DFT results

crystal & space group & case & experimental value & method & remark & result \\
\hline
tetragonal Au3Pd2 & I4/mmm & - & - & DFT (r2SCAN) & doubtful & mean density of states in a window of roughly ±0.2 eV centred on EF 0.424 states/eV per atom \\
cubic Mo & Im-3m & - & plasma energy = 7.2 eV (295 K, Drude fit); Mo (Im-3m): product of resistivity and mean free path = 7.7 10⁻¹⁶ Ω m² (film, 295 K, by Fuchs' model, Fuchs-Sondheimer fit of resistivity against thickness) & WC & - & mean density of states in a window of roughly ±0.2 eV centred on EF 0.635 states/eV per atom; Fermi velocity averaged over the Fermi surface 7.785 10⁵ m/s; Drude plasma energy ħω_p averaged over directions 8.622 eV; direction-averaged ρλ 6.041 10⁻¹⁶ Ω m² \\
rhombohedral TiMoC2 & R3m & - & - & BLYP & - & mean density of states in a window of roughly ±0.2 eV centred on EF 0.060 states/eV per atom \\
tetragonal Zr2VZn & P4/mmm & - & - & rSCAN & - & mean density of states in a window of roughly ±0.2 eV centred on EF 1.346 states/eV per atom; Fermi velocity averaged over the Fermi surface 2.774 10⁵ m/s \\
La3AsS2 & Immm & - & - & DFT (LDA) & - & mean density of states in a window of roughly ±0.2 eV centred on EF 0.474 states/eV per atom \\
tetragonal AgCuAl6 & P4/mmm & - & - & DFT (PBEsol) & - & mean density of states in a window of roughly ±0.2 eV centred on EF 0.357 states/eV per atom \\
orthorhombic MoPt5 & Cmmm & in the FePt5 lattice & - & SOGGA11 & - & mean density of states in a window of roughly ±0.2 eV centred on EF 1.062 states/eV per atom \\
La2NiAs2 & I4/mmm & - & - & hybrid DFT (HSE06) & - & mean density of states in a window of roughly ±0.2 eV centred on EF 0.143 states/eV per atom; elastic modulus C11 121.5 GPa; elastic modulus C12 57.52 GPa; elastic modulus C13 2.34 GPa; elastic modulus C33 131.9 GPa; elastic modulus C44 -12.81 GPa \\